Simulation summary

According to r2SCAN+D4, cubic Rb3Bi has a computed smallest valence-to-conduction band gap at the same k-point of 0.678 eV.

According to SCAN, Ba1 Bi1 Na1 O6 Zr1 (space group #129) has a computed smallest valence-to-conduction band gap at the same k-point of 1.921 eV.

According to DFT (LDA), O9 Sr3 Ti2 Zr1 (space group #164) (uniaxially strained by -1.5% along [0001]) has a computed smallest valence-to-conduction band gap at the same k-point of 2.376 eV.

According to HSE06@PBE, LiBO2 (space group I-42d) (-1.5% uniaxial strain along [001], other dimensions held) has a computed smallest valence-to-conduction band gap at the same k-point of 9.300 eV. In experiments on unstrained LiBO2 (P21/c), the optical gap is 7.56 eV (vacuum-UV transmission cutoff).

According to PBE0@PBE, Bi1 Br1 Cl5 Cs2 In1 (space group #107) (uniaxially strained by -2.25% along [001]) has a computed smallest valence-to-conduction band gap at the same k-point of 2.391 eV.

According to DFT-HSE06, Cd6 Se5 Te1 (space group #156) has a computed smallest valence-to-conduction band gap at the same k-point of 0.852 eV.

According to GW (G0W0 from PBE), SnSi3C4 (space group P-43m) has a computed smallest valence-to-conduction band gap at the same k-point of 2.474 eV.

At the DFT-PBEsol level, cubic tin dioxide (space group #205) (remark: doubtful) shows a computed smallest valence-to-conduction band gap at the same k-point of 0.890 eV. Experimentally, SnO2 (rutile, P42/mnm) has a band gap of 3.7 eV (0 K).

According to PBE+D3(BJ), Ga1 K1 Se2 (space group #122) ((001)-plane biaxial strain: +2.4%) has a computed smallest valence-to-conduction band gap at the same k-point of 1.608 eV.

According to r2SCAN0, Al1 N3 Sc1 Y1 (space group #156) ((0001)-plane biaxial strain: +1.5%) has a computed smallest valence-to-conduction band gap at the same k-point of 3.698 eV.

According to LAK, In1 N4 Y3 (space group #166) (uniaxial [0001] strain of -2.4%, laterally clamped) has a computed smallest valence-to-conduction band gap at the same k-point of 2.091 eV.

At the DFT (LDA) level, Cd1 In2 O6 Si1 (space group #87) shows a computed smallest valence-to-conduction band gap at the same k-point of 0.773 eV.

At the HSEsol level, Ge2 Hf1 O8 Zr1 (space group #12) shows a computed smallest valence-to-conduction band gap at the same k-point of 3.652 eV.

At the PBE0@PBE level, Nb2 O9 Pb4 (space group #164) (8 GPa) shows a computed smallest valence-to-conduction band gap at the same k-point of 3.842 eV.

At the DFT (LDA) level, 15R-silicon carbide (under biaxial strain of +2.4% in the (0001) plane, other dimensions fixed) shows a computed smallest valence-to-conduction band gap at the same k-point of 3.226 eV. When unstrained SiC (cubic, F-43m) is measured, the smallest direct gap is 6.0 eV (300 K).

At the HSE03 level, Cu3 Li1 O2 (space group #166) (2.5 GPa) shows a computed smallest valence-to-conduction band gap at the same k-point of 2.470 eV.

At the DFT-HSE06 level, ordered SnS0.5Se0.5 (space group #166) shows a computed smallest valence-to-conduction band gap at the same k-point of 0.148 eV.

At the LAK level, Ag3 Co1 In2 O6 (space group #12) shows a computed smallest valence-to-conduction band gap at the same k-point of 1.694 eV.

At the rev-vdW-DF2 level, Cs1 S3 Ta1 (space group #186) shows a computed smallest valence-to-conduction band gap at the same k-point of 0.474 eV.

At the DFT-PBEsol level, cubic spinel cadmium stannate (remark: doubtful: the gap is so narrow that the bands may be crossed or inverted) shows a computed smallest valence-to-conduction band gap at the same k-point of 0.035 eV.

At the HSEsol level, a two-dimensional crystal of Ga1 In2 S9 Sb3 shows a computed smallest valence-to-conduction band gap at the same k-point of 1.867 eV.

At the PBE0 level, ordered Hg0.5Zn0.5Te (space group #156) (uniaxially strained by +1.5% along [0001]) shows a computed smallest valence-to-conduction band gap at the same k-point of 1.388 eV.

At the HSE06@PBE level, Ge3Si3N8 (space group P-6) shows a computed smallest valence-to-conduction band gap at the same k-point of 4.742 eV.

At the DFT (LDA) level, PZT 50/50 (Pb2ZrTiO6) (space group #107) shows a computed smallest valence-to-conduction band gap at the same k-point of 2.460 eV.